Formula; Space group; System; Method; Result; expt.
ZnSrO2; Pnma, No. 62; -; r2SCAN; computed energy band gap 2.8 eV; ZnSrO2 (Pnma): band gap = 3.95 eV (nanostructure, optical absorption edge)
alpha-B; R-3m; -0.75% uniaxial strain along [11-20]; rMS-RPBEl; atomic volume 7 A^3/atom; unstrained B (R-3m): volume = 7.32 Å³/atom (diffraction)
C54 TiGe2; Fddd, No. 70; +2% biaxial strain in (100), no Poisson relaxation; PBEsol; softest optical mode frequency at q = 0 (negative if unstable) 90.17 cm⁻¹; -
LiCdBiF6; P3; -; r2SCAN; "theoretical density 6.872 g/cm^3; mean NN distance 2.169 angstrom; length of lattice vector a 5.745 angstrom; lattice parameter c 3.739 angstrom; ⟨d_NN⟩ (Cd site, 9-fold coordination) 2.397 angstrom"; -
Lu4PbBaO8; Amm2, No. 38; -3% isotropic strain within the (001) plane; CHGNet 0.3.0 (machine-learned potential); atomic volume 14 A^3/atom; -
L12 InAg3; -; -1% strain applied along the [111] axis; HSE06; computed energy band gap 0.0 eV; -
Fe5S4; I4/m, No. 87; -; PBEsol+SOC; magnetic moment 1.5 μB per atom; -
PbZrCaSrO6; R3, No. 146; -0.8% strain applied along the [1-100] axis; HSE06; computed energy band gap 3.9 eV; -
ZnNi3Si2; P6/mmm, No. 191; -; PBEsol; resistivity ρ at 300 K 15 μΩ·cm; -
HgRh2Nb; I4/mmm, No. 139; -2% isotropic strain within the (001) plane; BEEF-vdW; "near-Fermi-level density of states (DOS, window half-width ≈ 0.2 eV) 0.470 states/eV per atom; avg. Fermi velocity v_F 5.373 10⁵ m/s; strain energy 8.473 meV per atom; average in-plane normal stress (+ tensile, − compressive) -4.047 GPa"; -
ReWMoS5Te; Cm, No. 8; -; rVV10; "near-Fermi-level density of states (DOS, window half-width ≈ 0.4 eV) 0.356 states/eV per atom; modulus of rigidity (Hill average) 27.00 GPa; E_Hill 68.16 GPa; maximum zone-centre vibrational frequency of the computational cell 395.4 cm⁻¹; enthalpy of mixing ΔH_mix from the Cm end members Mo2ReS5Te and W2ReS5Te -7.349 meV per atom; isotropic Poisson ratio (VRH) 0.262"; -
AlMgB4; Immm, No. 71; -; PBEsol; "electron-phonon coupling constant λ 0.305; conduction-electron mean free path at 300 K 35.28 nm"; -
scheelite-type BaWO4; I41/a; started as C2/c; LDA; structural energy difference relative to the I41/a form 0.010 meV per atom; -
Ga2In; R-3m, No. 166; -; r2SCAN+SOC; ΔE_f 0.1 eV atom⁻¹; -
K2Mg2SbP; P4mm; 1 + 1 superlattice; PBEsol; conduction-band effective mass 0.20 m_e; -
Li2CdCl2Br2; Cmmm; -; r2SCAN; conduction-band effective mass 0.35 m_e; -